Computed values

## tetragonal GaAgSiTe₄ in I-4
HSE results
calculated band gap Eg: 2.0 eV

## orthorhombic MgAcCsTe₃ in Cmcm
r²SCAN results
net spin moment: 0.0 μ_B/atom

## monoclinic ordered CaGe₀.₅Si₀.₅N₂ in Cm
r2SCANh results
net spin moment: 0.0 μ_B/atom

## orthorhombic OsW₂B in Pnma
GGA-PBE results
net spin moment: 0.0 μ_B/atom

## monoclinic IrFe₃O₆ in Pc
r²SCAN results
maximum magnetic moment on an individual atom: 3.71 Bohr magnetons
saturation magnetisation μ_0M_s: 0.00 T
energy of the lowest non-ferromagnetic order relative to the ferromagnetic state: -256 meV per magnetic atom

## gallium pollucite (GaCsSi₂O₆) in I4₁/a
r2SCAN+rVV10 results
ρ: 3.70 g/cm³
ΔE vs. competing phases: -11 meV per atom
cohesive energy Ec: 5.82 eV per atom

## cubic Cs₂SiF₆ in Fm-3m
r2SCAN+rVV10 results
volume per atom: 19 Å³ per atom
observed: volume 19.52 Å³/atom (diffraction)

## tetragonal WSrO₄ in I4₁/amd
r²SCAN results
calculated band gap Eg: 5.1 eV

## tetragonal PbTl₂GeSe₄ in I-42m
r2SCANh results
calculated minimum direct energy gap: 1.72 eV
ρ: 7.10 g/cm³

## tetragonal IrNb in P4/mmm
r²SCAN results
ρ: 14.95 g/cm³
ΔE vs. competing phases: -1 meV per atom
cohesive energy Ec: 7.37 eV per atom
electronic density of states at the Fermi level N(EF): 0.75 per eV per atom
observed: density 15.2 g/cm³ (L1_0)

## Cs2Xe6S in Fm-3m
r²SCAN results
heat of formation: 0.1 eV per atom

## CrTiNbO6 in P42nm
r2SCAN+U results
maximum magnetic moment on an individual atom: 2.41 Bohr magnetons
saturation magnetisation μ_0M_s: 0.00 T
energy of the lowest non-ferromagnetic order relative to the ferromagnetic state: -3 meV per magnetic atom

## orthorhombic AlWTi₂ in Cmcm
r²SCAN results
ρ: 7.98 g/cm³
ΔE vs. competing phases: 7 meV per atom
cohesive energy Ec: 5.52 eV per atom
electronic density of states at the Fermi level N(EF): 0.97 per eV per atom

## orthorhombic CdBaSiS₄ in I222
HSEsol results
volume per atom: 26 Å³ per atom

## monoclinic RuCrCa₂O₆ in P2₁/c
r2SCAN+rVV10 results
ρ: 5.02 g/cm³
ΔE vs. competing phases: -55 meV per atom
cohesive energy Ec: 5.69 eV per atom

## monoclinic TiSmO₃Cl in C2/m
GGA-PBE results
ρ: 4.90 g/cm³
ΔE vs. competing phases: -15 meV per atom

## tetragonal Ga₂Ir₃Mn in P4/mmm
r²SCAN results
net spin moment: 0.0 μ_B/atom

## ScZrPd2 in Fm-3m
r²SCAN results
bulk modulus B: 133 GPa

## tetragonal Cr₂ScRb₄F₁₂ in I4₁md
r2SCAN+U results
net spin moment: 0.0 μ_B/atom

## orthorhombic AcLuS₃ in Cmcm
r2SCAN+rVV10 results
first-stage gravimetric sulfur release capacity: 6.4 %

## orthorhombic Be₄WTiB₄ in Cmmm
r²SCAN results
heat of formation: -0.4 eV per atom

## orthorhombic FeNa₂O₃ in Cmc2₁
r²SCAN results
net spin moment: 0.0 μ_B/atom

## monoclinic AuLaSe₂ in P2/c
GGA-PBEsol results
ρ: 7.71 g/cm³
electronic density of states at the Fermi level N(EF): 0.11 per eV per atom

## Ac2NiCoO6 in I4/m
r2SCAN+U results
volume per atom: 12 Å³ per atom